DFT results

DFT (PBE) run on cubic Be4CuMg (F-43m) finished: volume = 10.2 Å³/atom
DFT-LDA run on monoclinic ordered Sn0.5Ge0.5Te0.5Se0.5 (Cm), periodic 4/4 multilayer finished: volume = 26.2 Å³/atom
r2SCAN meta-GGA run on cubic InNb6Pt (Pm-3), periodic 1/1 multilayer finished: volume = 17.9 Å³/atom
DFT (PBE) run on orthorhombic ordered Cd0.5Zn0.5Se0.5S0.5 (Pmm2), periodic 1/1 multilayer finished: volume = 24.7 Å³/atom
r2SCAN meta-GGA run on Al3Sn (I4/mmm) finished: volume = 18.7 Å³/atom
PET-OMAD-S (machine-learned potential) run on orthorhombic PtSi2Zr (Pmn2_1) finished: volume = 15.4 Å³/atom
DFT (PBEsol) run on orthorhombic As4BiGa6Sb (Pmn2_1), periodic 2/2 multilayer finished: volume = 25.5 Å³/atom
PET-OMat-S (machine-learned potential) run on monoclinic CaNSr (P2/c), periodic 2/2 multilayer finished: volume = 28.6 Å³/atom
SevenNet-0 (machine-learned potential) run on tetragonal Li2O7SrTa2 (I4/mmm) finished: volume = 12.2 Å³/atom [expt.: volume 11.83 Å³/atom (diffraction)]
PET-MAD-S 1.6 (machine-learned potential) run on tetragonal CoNiSi4 (P4/mmm), periodic 1/1 multilayer finished: volume = 12.6 Å³/atom
PET-OMat-S+D3(BJ) (machine-learned potential) run on trigonal ordered Cd0.25Mg0.25Zn0.5S (P3m1) finished: volume = 21.5 Å³/atom
DFT (PBEsol) run on orthorhombic GeHfO8Si2 (Pmm2), periodic 2/2 multilayer finished: volume = 9.4 Å³/atom
PET-MAD-S 1.6 (machine-learned potential) run on Li2Al3Ag3 (Pmmm), 1 + 1 superlattice finished: volume = 15.8 Å³/atom
DFT-LDA run on Co4AgAuZn2 (P21/m), 2 + 2 superlattice finished: volume = 12.3 Å³/atom
EAM (force field) run on AgPt (P4/mmm), 1 + 1 superlattice finished: volume = 15.3 Å³/atom
DFT (PBE) run on orthorhombic CoNiPdPt (Pmmm) finished: volume = 13.4 Å³/atom